DFT results

zinc sulfide (P3m1, trigonal), +1.8% [0001]/[11̄00] shear strain by PBEsol (remark: without LO-TO splitting) -> highest zone-center phonon frequency 339 cm⁻¹ [measured: unstrained ZnS (F-43m): highest zone-centre phonon = 278 cm⁻¹ (at 16 K, by Raman scattering)]